At the r2SCAN meta-GGA level, the P_S defect in Li₄SSe (No. 166) (1 in 4) shows a computed widest gap near the Fermi level of 2.473 eV and a computed gap between filled and empty levels of 0.000 eV.

As measured, ZnGeN2 (Pna21) has a band gap of 3.2 eV (powder, diffuse reflectance at room temperature). At the r2SCAN meta-GGA level, zinc germanium nitride (No. 166) shows a computed widest gap near the Fermi level of 1.255 eV and a computed gap between filled and empty levels of 1.255 eV.